Computed values

Task: estimate the DFT (LDA) result for InGaAl₂O₆ (R3) (-3.6% biaxial strain in the (0001) plane, other dimensions held).
Answer: calculated minimum direct energy gap 3.773 eV

Task: estimate the DFT-PBEsol result for Zr₃Ge₃N₈ (C2) (-0.5% biaxial strain in the (100) plane).
Answer: calculated minimum direct energy gap 1.513 eV

Q: What does PBE+U give for NiZnMn₄O₈ (C2/m)?
A: The maximum local spin moment is 3.930 μB.

Q: What does PBE+D3(BJ) give for SnZrNb2S8 (P3m1) (+1.6% biaxial strain in the (0001) plane, other dimensions held)?
A: The calculated energy band gap is 0.00 eV.

Q: What does PW91 give for Mn₃AlC (Pm-3m)?
A: The calculated energy band gap is 0.00 eV.

Experimentally, K2SnBr6 (P21/c) has a = 7.435, b = 7.437 Å (single crystal, single-crystal X-ray diffraction, on the paper's own axes). Experimentally, unstrained K2SnBr6 (phase not stated) has a density of 3.783 g/cm³.
Q: What does DFT-r2SCAN give for potassium hexabromostannate (P2₁/c) (-0.5% biaxial strain in the (001) plane)?
A: The unit cell dimension a is 7.420 Å, the cell length b is 7.660 Å, the cell length c is 12.88 Å, the density is 3.727 g/cm^3, the mean nearest-neighbour distance is 2.786 Å and the minimum first-shell distance around Sn is 2.622 Å.

Task: estimate the DFT-PBEsol result for ZnV2O6 (C2) (+2.25% biaxial strain in the (001) plane) (remark: doubtful).
Answer: hole effective mass m_h* harmonically averaged over directions 2.336 mₑ

Q: What does DFT-PBE give for CaMgHfGe₂ (Cmmm) (remark: doubtful)?
A: The lowest Γ-point phonon frequency excluding acoustic modes (imaginary reported as negative) is 68.01 cm⁻¹.

Q: What does PBE+D3 give for AlB3N4 (R3m)?
A: The electron effective mass m* is 0.46 mₑ.

Task: estimate the DFT-PBEsol result for magnesium tin nitride (P3m1) (on the lattice of MgGeN2) (remark: without LO-TO splitting).
Answer: highest Γ-point phonon frequency 762 cm⁻¹

Task: estimate the vdW-DF result for NbP2 (I4/mmm).
Answer: DOS within ~0.2 eV of E_F 0.443 states/eV per atom and Fermi velocity averaged over the Fermi surface 8.005 10⁵ m/s

Q: What does DFT-r2SCAN give for Ba₃TiO₅ (I4/mcm)?
A: The E_f is -3.18 eV atom⁻¹.

Q: What does PET-OMat-S (machine-learned potential) give for Sn₂CdSeTe₂ (P3m1) (on the lattice of Sn2GeSeTe2)?
A: The lowest Γ-point phonon frequency excluding acoustic modes (imaginary reported as negative) is 35.56 cm⁻¹.

Task: estimate the PET-OMAD-S (machine-learned potential) result for AgCuAl₂ (P2/m) (-1.2% biaxial strain in the (001) plane).
Answer: atomic volume 14.6 Å^3/atom

Task: estimate the GFN1-xTB (tight binding) result for SiGe (P3m1) (+1.2% uniaxial strain along [11-20]).
Answer: lowest Γ-point phonon frequency excluding acoustic modes (imaginary reported as negative) 47.86 cm⁻¹

Task: estimate the PBE+D3(BJ) result for Sn₂S₃Se (Cm) (remark: doubtful).
Answer: electron effective mass m* 0.33 mₑ